Calculated properties

According to DFT (PBEsol), Cs₃SO₄H (space group P4̄3m) (under uniaxial strain of +2% in the [111] direction) has a CBM effective mass of 0.52 m0.

According to HSE06 hybrid DFT, Y₃Ta₂N₅O₂ (space group I4/mmm) (5 GPa) has an atomic volume of 13 A^3/atom.

According to DFT (PBEsol), Ti₂S₃ (space group R3̄) (under uniaxial strain of -1.5% in the [112̄0] direction) has a DOS near EF (about ±0.2 eV) of 0.554 states/eV per atom, a ΔE vs. the undeformed cell of 1.739 meV per atom and a stress along the uniaxial loading direction (positive for tension) of -2.280 GPa.

According to DFT-LDA, AgGaSe₂ (space group Ibam) has a CBM effective mass of 0.16 m0.

At the r2SCAN meta-GGA level, InAuAs₂ (space group C2/m) (-1.6% biaxial strain parallel to (001)) shows a longest As–neighbour distance in the first coordination sphere of 2.520 angstrom and a relative change in the (001) interplanar spacing of 2.058 %.

According to DFT (PBEsol), SrCo₃B (space group Imma) has a total magnetic moment per atom of 0.7 μB/atom.

At the HSE06 hybrid DFT level, BiO2 (space group I41/amd) shows a DOS near EF (about ±0.2 eV) of 0.163 states/eV per atom.

According to HSE06 hybrid DFT, Ce₃ZnN (space group P4/mmm) (using the La₃ZnN cell parameters) has a calculated band-gap energy of 0.0 eV.

According to r2SCAN meta-GGA, KZn2I5 (space group C2) has an atomic volume of 42 A^3/atom.

At the r2SCAN meta-GGA level, TaTiMn4B2 (space group Amm2) (+2.4% uniaxial strain along [100], other dimensions held) (remark: doubtful) shows a DOS near EF (about ±0.2 eV) of 0.591 states/eV per atom, a spin polarization ratio near the Fermi energy of -6.80 %, a largest single-site spin moment (m_max) of 2.672 Bohr magnetons, a ΔE vs. the undeformed cell of 6.488 meV per atom and a stress along the uniaxial loading direction (positive for tension) of 7.409 GPa.

At the DFT (PBEsol) level, Fe₃Ge₅Se₂Te₆ (space group Cm) shows a total magnetic moment per atom of 0.3 μB/atom.

In experiments on NbIr3 (Pm-3m), the volume is 14.75 Å³/atom (diffraction). At the DFT (PBEsol) level, NbIr₃ (space group Pm3̄m) shows an atomic volume of 15 A^3/atom.

According to DFT (PBEsol), NiPt (space group P2/m) (under uniaxial strain of +2% in the [001] direction) has an a of 6.397 angstrom, a cell length b of 2.657 angstrom, a length of lattice vector c of 9.163 angstrom, a volumetric mass density of 16.23 g/cm^3, a mean distance to the closest neighbouring atom of 2.557 angstrom and a smallest first-neighbour distance of platinum of 2.525 angstrom.

According to DFT (PBEsol), ordered PbS₀.₄Se₀.₂Te₀.₄ (space group I4mm) has a hole effective mass mh* harmonically averaged over directions of 0.230 m0.

At the r2SCAN meta-GGA level, Ba₃GeTe₄ (space group P4/mmm) (remark: doubtful: two programs disagree under PBEsol) shows a k (193 nm) of 1.734.

Measurements on unstrained In2Ge2O7 (C2/m) find a band gap of 4.43 eV. According to PBE0-1/3, monoclinic In₂Ge₂O₇ (-2.4% biaxial strain parallel to (100)) has a calculated Eg^dir of 5.588 eV.